Calculated properties

LDA predicts that Rh (R-3m, no. 166) has a lowest Γ-point phonon frequency excluding acoustic modes (imaginary reported as negative) of 126.5 cm-1.
LDA gives BS (Fmm2, no. 42) a calculated electronic band gap of 1.83 eV. In the lab, BS (rhombohedral layered r-BS, R-3m) shows a band gap of 3.1 eV (powder, 300 K, UV-visible absorption spectroscopy).
PBE0 gives As2B3Sb (I-4m2, no. 119) a calculated electronic band gap of 2.21 eV.
r2SCAN predicts that CoCu5 (P4/mmm) (+2.25% uniaxial strain along [001], other dimensions held) has a mean nearest-neighbour (NN) spacing of 2.489 Å, a shortest Co nearest-neighbour distance of 2.489 Å and a longest Co bond length in the first coordination shell of 2.579 Å.
rev-vdW-DF2 predicts that Se (P3_121, no. 152) (remark: doubtful) has a calculated electronic band gap of 0.45 eV. In experiments on it, the band gap is 1.74 eV (hexagonal, 300 K).
r2SCAN predicts that lanthanum scandium aluminum oxide (La2ScAlO6) (R-3, no. 148) (remark: doubtful: two programs disagree under PBEsol) has a conduction-band effective mass of 2.84 m_0.
r2SCAN+rVV10 gives Ta2Pd (I4/mcm) a density of states N(E) averaged over approximately EF ± 0.2 eV of 0.866 states/eV per atom.
LDA predicts that Ti2SnN (P63/mmc) has a volume per atom of 13.8 Å3/atom.
HSE06 predicts that PtSi4C4Sn (P3m1) has a lowest Γ-point phonon frequency excluding acoustic modes (imaginary reported as negative) of 43.74 cm-1.
HSE06 gives Sr2FeAgO6 (R-3) a calculated electronic band gap of 0.00 eV.
r2SCAN predicts that manganese cobalt gold nitride (MnCo2AuN) (P4/mmm, no. 123) has a volume per atom of 11.7 Å3/atom.
TM predicts that LaTaSbO (P4/nmm) has a volume per atom of 20.9 Å3/atom.
PBEsol+SOC predicts that barium chromium nickel arsenide (BaCrNiAs2) (I-4m2, no. 119) ((100) in-plane biaxial strain of +3.6%) has a total magnetic moment per atom of 0.41 Bohr magnetons per atom.
r2SCAN gives gamma2′-AuCd a density of states N(E) averaged over approximately EF ± 0.4 eV of 0.255 states/eV per atom and a highest Γ-point phonon frequency of the simulation cell of 146.5 cm-1.
r2SCAN predicts that gold oxide (Au4O3) (I4_1/amd, no. 141) has a ΔHf of 0.06 eV/atom.
HSE06 gives Rb4SSe (P4/mmm) (+0.5% biaxial strain in the (001) plane) a calculated lowest direct band-gap energy E_dir of 2.775 eV, an E(ε) − E(0) of 0.097 meV atom⁻¹ and an average in-plane stress (σxx + σyy)/2 (tensile > 0) of 0.158 GPa.